When Mg3NF3 (space group Pm-3m) (+2.4% biaxial strain in the (111) plane, other dimensions held) is calculated with PBEsol (remark: without LO-TO splitting), the highest-frequency Γ mode without LO–TO splitting is 544 1/cm. When breithauptite (nickel antimonide) (space group P6₃/mmc) is calculated with r2SCAN (remark: without LO-TO splitting), the highest-frequency Γ mode without LO–TO splitting is 259 1/cm. We ran PBEsol on VPdSi (space group P4/nmm) (remark: without LO-TO splitting) and found that its highest-frequency Γ mode without LO–TO splitting is 481 1/cm. When Ti (space group P6/mmm) (at 3 GPa) is calculated with PBEsol (remark: without LO-TO splitting), the highest-frequency Γ mode without LO–TO splitting is 230 1/cm. When B2 ZrRu (space group Pm-3m) is calculated with MACE-MPA-0 (machine-learned potential) (remark: without LO-TO splitting), the highest-frequency Γ mode without LO–TO splitting is 162 1/cm. We ran r2SCAN on AgNiSn₂ (space group P-3m1) (remark: without LO-TO splitting) and found that its highest-frequency Γ mode without LO–TO splitting is 206 1/cm. When rocksalt hafnium mononitride (space group Fm-3m) (at 3 GPa) is calculated with PBEsol (remark: without LO-TO splitting), the highest-frequency Γ mode without LO–TO splitting is 521 1/cm. We ran MACE-MPA-0 (machine-learned potential) on rocksalt scandium antimonide (space group Fm-3m) (-1% biaxial strain in the (110) plane) (remark: without LO-TO splitting) and found that its highest-frequency Γ mode without LO–TO splitting is 209 1/cm. When hcp lutetium (at 2 GPa) is calculated with r2SCAN (remark: without LO-TO splitting), the highest-frequency Γ mode without LO–TO splitting is 136 1/cm. We ran MACE-MPA-0 (machine-learned potential) on VRuSi (space group F-43m) (remark: without LO-TO splitting) and found that its highest-frequency Γ mode without LO–TO splitting is 292 1/cm. We ran PBEsol on YCo₂B₂ (space group I4/mmm) (remark: without LO-TO splitting) and found that its highest-frequency Γ mode without LO–TO splitting is 612 1/cm. We ran PET-OMAD-S (machine-learned potential) on L12 ScGa₃ (remark: without LO-TO splitting) and found that its highest-frequency Γ mode without LO–TO splitting is 246 1/cm. We ran r2SCAN on NbRuCo2 (space group P4/mmm) (remark: without LO-TO splitting) and found that its highest-frequency Γ mode without LO–TO splitting is 237 1/cm. When LaCo₂B₂ (space group I4/mmm) (+1% uniaxial strain along [001]) is calculated with CHGNet 0.3.0 (machine-learned potential) (remark: without LO-TO splitting), the highest-frequency Γ mode without LO–TO splitting is 582 1/cm. We ran PET-OMat-S (machine-learned potential) on In₂BAsSb₂ (space group I-4m2) (remark: without LO-TO splitting) and found that its highest-frequency Γ mode without LO–TO splitting is 459 1/cm. We ran MACE-MPA-0 (machine-learned potential) on WCo₂Ag (space group P4/mmm) (on the lattice of TaCo2Ag) (remark: without LO-TO splitting) and found that its highest-frequency Γ mode without LO–TO splitting is 225 1/cm. When NbSiC (space group P4/nmm) is calculated with SevenNet-0 (machine-learned potential) (remark: without LO-TO splitting), the highest-frequency Γ mode without LO–TO splitting is 699 1/cm. When 2H-silver gallium oxide is calculated with PBEsol (remark: without LO-TO splitting), the highest-frequency Γ mode without LO–TO splitting is 686 1/cm. Experiment gives AgGaO2 (3-layer polytype, R-3m) a highest zone-centre phonon of 674 cm⁻¹ (powder, Raman). When B3 beryllium telluride is calculated with PBE (remark: without LO-TO splitting), the highest-frequency Γ mode without LO–TO splitting is 461 1/cm. Experimentally, BeTe (F-43m) has a highest zone-centre phonon of 461 cm⁻¹ (film, Raman scattering). When Sc₂AlN₃ (space group P-3m1) is calculated with PBEsol (remark: without LO-TO splitting), the highest-frequency Γ mode without LO–TO splitting is 698 1/cm. When In₂NAs (space group P-4m2) is calculated with PBEsol (remark: without LO-TO splitting), the highest-frequency Γ mode without LO–TO splitting is 405 1/cm. We ran PBEsol on Sr₂ZnAs₂ (space group I4/mmm) (remark: without LO-TO splitting) and found that its highest-frequency Γ mode without LO–TO splitting is 327 1/cm. We ran rev-vdW-DF2 on SrCAs₂ (space group R-3m) (remark: without LO-TO splitting) and found that its highest-frequency Γ mode without LO–TO splitting is 1054 1/cm. We ran PBEsol on HfTi₂CN₂ (space group P3m1) (remark: without LO-TO splitting) and found that its highest-frequency Γ mode without LO–TO splitting is 647 1/cm.